DFT results

Pt (110) [Fm-3m]/BaCl2 (001) [Pnma] interface by r2SCAN+rVV10 with HSE06 band edges (remark: this method failed a lab check: a barrier's change between two metals on one substrate) → n-type barrier height 2.80 eV, p-type barrier height 3.45 eV
Pm-3m KMgF3(100) on P-3m1 Ba3MgNb2O9(01-11) by r2SCAN+rVV10 → work of separation per unit area 2.02 J m-2, shortest distance across the interface 1.94 Å, potential step due to the interface dipole 1.11 eV
ZnSe (110) [F-43m]/LaScO3 (001) [Pnma], coincidence cell 2 by r2SCAN+rVV10 with HSE06 band edges → VBM of the film relative to the substrate 1.62 eV, CBM of the film relative to the substrate -1.88 eV
Fm-3m Pt(100) on P63mc ZnO(10-10) by r2SCAN+rVV10 (remark: this method failed a lab check: work of separation) → work of separation per unit area 2.14 J m-2
Ta2O5 (110) [C2/c]/P (010) [Cmce] by r2SCAN+rVV10 with HSE06 band edges → VBM of the film relative to the substrate -2.20 eV, CBM of the film relative to the substrate 2.10 eV
YZrTe2 (P-3m1, no. 164) by r2SCAN+rVV10 → elastic shear modulus 49 GPa, Young's modulus of elasticity 123 GPa
β-ZrSi (Cmcm) by r2SCAN → volume 17.6 Å³/atom; vs expt.: volume = 17.49 Å³/atom (diffraction)
β-Ga1.75Al0.25O3/β-AlGa0.75In0.25O3 heterojunction, (−201) orientation, at the in-plane lattice constant of β-AlGa0.75In0.25O3 by a dielectric-dependent hybrid + SOC (remark: this method failed a lab check: barrier for holes) → VBM of the first layer relative to the second layer 0.00435 eV
AgBr (100) [Fm-3m]/UO3 (100) [Pm-3m] by r2SCAN+rVV10 with HSE06 band edges → VBM of the film relative to the substrate 1.06 eV, CBM of the film relative to the substrate 0.670 eV
W4Re (I4/mmm, no. 139) by PBEsol → elastic shear modulus 153 GPa, Young's modulus of elasticity 398 GPa
GeAsSe (001) [Pnna] with a Sc2O3 (100) [Ia-3] overlayer by r2SCAN+rVV10 → work of separation per unit area 0.720 J m-2, shortest distance across the interface 1.79 Å, potential step due to the interface dipole -0.649 eV
LaOCl (001) [P4/nmm]/Cu3TaSe4 (100) [P-43m] by r2SCAN+rVV10 with HSE06 band edges → VBM of the film relative to the substrate -2.51 eV, CBM of the film relative to the substrate 0.696 eV